With LDA, we obtain for SrMg2O3 (space group Immm) a volume of 11.7 Å³ per atom.

With LDA, we obtain for trigonal Al3InSb4 (space group P3m1) (+3% biaxial strain in the (11-20) plane) (remark: without LO-TO splitting) a highest zone-center phonon frequency of 310 cm⁻¹.

Calculations on monoclinic Cd3MgTe3Se (space group Pm) with optB88-vdW yield a hole mass (harmonic mean over directions) of 0.245 m_e.

Calculations on trigonal Zn3Be3S5Se (space group P3m1) (+1% biaxial strain in the (0001) plane) with r²SCAN yield a theoretical band gap of 2.67 eV.

Calculations on chalcopyrite ZGP (space group I-42d) (-1% biaxial strain in the (001) plane) with SCAN yield a volume of 19.6 Å³ per atom. In the lab, unstrained ZnGeP2 (I-42d) shows a volume of 20.05 Å³/atom (diffraction).

With PBEsol+DMFT, we obtain for tetragonal NbHfO4 (space group I-4m2) (at 16 GPa) a largest lasting moment of a d shell in the paramagnet of 0.379 μB, a largest instantaneous moment of a d shell of 1.480 μB and a mass enhancement of the quasiparticles of 1.375.

Calculations on rhombohedral Al2In3P2Sb3 (space group R3m) with HSE yield a volume of 28.8 Å³ per atom.

With GGA-PBEsol, we obtain for CdMg3S2Te2 (space group Pm) (remark: without LO-TO splitting) a highest zone-center phonon frequency of 345 cm⁻¹.